- post-perovskite CaSnO₃: rigid-ion Morse (force field) volume 12.2 Å³ per atom [measured: CaSnO3 (Pm-3m): volume 10.97 Å³/atom (diffraction)]
- Ag2CuIn in I4/mmm: DFT (r2SCAN) volume 16.9 Å³ per atom
- LaPd₄Zn in Cmmm: MACE-MPA-0 (machine-learned potential) volume 18.6 Å³ per atom
- La2NiPd in P4/mmm: DFT (PBEsol) volume 22.3 Å³ per atom
- ScGaN2 in Pmc21: SCAN+rVV10 volume 12.8 Å³ per atom
- fluorite-type LaH2 in Fm-3m: optPBE-vdW volume 15.2 Å³ per atom [measured: volume 15.00 Å³/atom (diffraction)]
- BaHfV₂O₈ in P-3m1: BEEF-vdW volume 17.2 Å³ per atom
- MgO: PET-MAD-S 1.6 (machine-learned potential) volume 9.3 Å³ per atom [measured: volume 9.31 Å³/atom (296 K, diffraction)]
- Cs₂TeO₄ in I4/mmm: MACE-MPA-0 (machine-learned potential) volume 20.2 Å³ per atom
- Cd₄SSe₃ in R3m, +2% biaxial strain parallel to (0001): HISS volume 28.2 Å³ per atom
- WRuRhPt in Pmmm: r²SCAN-L volume 14.7 Å³ per atom
- PSeBr in R3m: rev-vdW-DF2 volume 24.1 Å³ per atom